## BaPbTi2O6 (P4/mmm)
GLLB-SC results
calculated lowest direct bandgap: 3.577 eV

## SnGeO4 (I41md)
PBE0 results
calculated lowest direct bandgap: 3.595 eV

## Ge7Si5 (C2)
HSEsol results
calculated lowest direct bandgap: 1.128 eV

## rhombohedral KNbO3 (R3m)
GW (G₀W₀@LDA) results
calculated lowest direct bandgap: 4.991 eV

## rhombohedral LaGaO3 (R-3c)
HSE06@PBE results
calculated lowest direct bandgap: 5.825 eV
lab value: LaGaO3 (Pnma): band gap = 4.4 eV

## WMoS4 (P-6m2), at 1 GPa
GFN1-xTB (tight binding) results
calculated lowest direct bandgap: 1.203 eV
lab value: WMoS4 (alloy, P63/mmc) at ambient pressure: smallest direct gap = 1.92 eV (80 K, reflectance)

## Al2SeS (P-6m2), +1.5% equibiaxial strain in (0001)
HSE06@PBE results
calculated lowest direct bandgap: 2.904 eV

## LiAg3Cl4 (C2/m)
GFN1-xTB (tight binding) results
remark: doubtful: it relaxed to a cell whose proportions differ from the given one's by over 8%
calculated lowest direct bandgap: 1.894 eV

## In5Ga3Te3Se5 (Cm), -3% strain applied along the [010] axis
DFT-LDA results
calculated lowest direct bandgap: 0.166 eV

## hexagonal CdTe
DFT (PBEsol) results
calculated lowest direct bandgap: 0.503 eV
lab value: CdTe (P63mc): band gap = 1.47 eV (film, UV-Vis absorption)

## K2CdF2Cl2 (P4/mmm)
rev-vdW-DF2 results
calculated lowest direct bandgap: 3.858 eV

## TaVO5 (P2/m), pressure: 10 GPa
DFT (PBEsol) results
calculated lowest direct bandgap: 1.636 eV

## tetragonal perovskite PbTiO3, +1.5% strain applied along the [110] axis
GW (G₀W₀@PBE) results
calculated lowest direct bandgap: 4.545 eV

## Ga3AlB2N6 (Cm), pressure: 2.5 GPa
DFT-LDA results
calculated lowest direct bandgap: 2.974 eV

## MgO
DFT-LDA results
calculated lowest direct bandgap: 5.037 eV
lab value: band gap = 7.5 eV (rocksalt, approximate value)

## InGa5Al2N8 (Cm)
r2SCAN meta-GGA results
calculated lowest direct bandgap: 2.100 eV

## InAl2GaS6 (R3), +3.6% equibiaxial strain in (11-20)
DFT-LDA results
calculated lowest direct bandgap: 1.258 eV

## InAlN2 (R-3m)
PW91 results
calculated lowest direct bandgap: 2.109 eV
lab value: Al0.5In0.5N (alloy, wurtzite, P63mc): optical gap = 2.56 eV (film, sputtered on sapphire, degenerate n-type 10^20-10^21 cm-3, Burstein-Moss shifted)

## ZrSSe, nanosheet
HSE06 hybrid DFT results
calculated lowest direct bandgap: 1.266 eV

## Sn2S3Se (Cm), -1.2% equibiaxial strain in (100)
PBE+D3(BJ) results
calculated lowest direct bandgap: 0.700 eV

## CdZn2O3 (Cm), [100], [010] shear strain component = +2.25%
DFT-LDA results
calculated lowest direct bandgap: 0.152 eV

## GeSiO4 (Pc), +1.5% [010] uniaxial strain, lateral dimensions fixed
HSE06@PBE results
calculated lowest direct bandgap: 6.179 eV

## NaLi3Ta2Nb2O12 (Cm), +3% biaxial (001) strain at constant perpendicular cell length
optB88-vdW results
calculated lowest direct bandgap: 3.547 eV

## 8H-ZnS, +1% equibiaxial strain in (0001)
GLLB-SC results
calculated lowest direct bandgap: 3.634 eV
lab value: unstrained ZnS (8H, P63mc): band gap = 3.83 eV